DFT results

NbO4Ta (space group Pmn21, No. 31); r²SCAN; heat of formation: -2.83 eV per atom
AgScSrTe3 (space group P21/m, No. 11); WC; electron effective mass m*: 0.44 mₑ
GeIn2S4 (space group I-4m2, No. 119); LDA (remark: doubtful: it includes the strain energy of another functional's geometry); heat of formation: -0.47 eV per atom
hexagonal B2Ta; MS2; density of electronic states g(E) within roughly 0.2 eV on either side of the Fermi level: 0.326 states/eV per atom; average electron speed at the Fermi level: 9.062 10⁵ m/s
O8SiWY2 (space group I-4, No. 82); PBEsol; heat of formation: -3.07 eV per atom
Br2H2Hf2OTe (space group Pm, No. 6); r2SCAN+D3(BJ) (remark: doubtful); reciprocal of the direction-averaged inverse hole effective mass: 0.914 mₑ
Ba2SrFeSe6 (space group I4/m); PBEsol; volume per atom: 28.0 A^3/atom
Mn5NiCo6 (space group Cmmm); PBEsol; magnetic moment: 1.79 μB per atom
MnRhTe (space group F-43m); WC; density of electronic states g(E) within roughly 0.2 eV on either side of the Fermi level: 0.433 states/eV per atom; average electron speed at the Fermi level: 4.767 10⁵ m/s; spin polarization around the Fermi energy: 93.89 %; largest single-site spin moment (m_max): 3.644 μ_B
langasite-type Ga5La3O14Sn, -3% biaxial strain in the (0001) plane; r²SCAN (remark: doubtful); reciprocal of the direction-averaged inverse hole effective mass: 3.628 mₑ
FGeSr (space group R-3m, No. 166); LDA; heat of formation: -2.35 eV per atom
S8V5 (space group C2/m, No. 12); PBEsol; density of electronic states g(E) within roughly 0.4 eV on either side of the Fermi level: 0.675 states/eV per atom; spin polarization around the Fermi energy: 18.26 %; largest single-site spin moment (m_max): 1.389 μ_B [lab value: ordered moment 1.5 μB (for V, neutron diffraction)]